PBE0@PBE gives SnSi3O8 (space group P-4m2, #115) a calculated bandgap of 6.3 eV. DFT (PBEsol) gives GaP (space group P63mc) (at 10 GPa) a calculated bandgap of 1.2 eV. Experimentally, GaP (P63mc) has a band gap of 2.19 eV (nanostructure, film, 10 K, photoluminescence excitation).